First-principles data

AlTi2Hf2N3 (P-3m1, no. 164), at 8 GPa by PBEsol → density of states within about 0.4 eV of the Fermi energy 0.274 states/eV per atom
ordered In0.5AlGa0.5O3 (R3, no. 146), +2% biaxial strain in the (0001) plane by PBE (remark: without LO-TO splitting) → highest Γ-point phonon frequency 643 cm-1
ZnSnTe2 (Cm, no. 8) by PBE (remark: without LO-TO splitting) → highest Γ-point phonon frequency 167 cm-1
SnNiCu2 (F-43m, no. 216) by PBE → volume 14 A^3/atom; vs measured: SnNiCu2 (Fm-3m): volume = 13.26 Å³/atom (diffraction)
zinc-blende ZnS (F-43m, no. 216) by PW91 (remark: doubtful: it includes the strain energy of another functional's geometry) → ΔE_f -0.8 eV per atom; vs measured: formation enthalpy = -1.0674 eV/atom (298 K, more stable of two crystalline forms)
InAgAu2 (P-6m2, no. 187) by PET-OMat-S (machine-learned potential) → volume 23 A^3/atom
NbPbSr2O6 (Fm-3m, no. 225) by MACE-MPA-0 (machine-learned potential) → lowest zone-centre optic mode frequency (negative when imaginary) -207.6 cm-1
ordered Hf0.5Ti0.5O2 (I-4m2, no. 119), +2% uniaxial strain along [001], other dimensions held by PBEsol (remark: without LO-TO splitting) → highest Γ-point phonon frequency 670 cm-1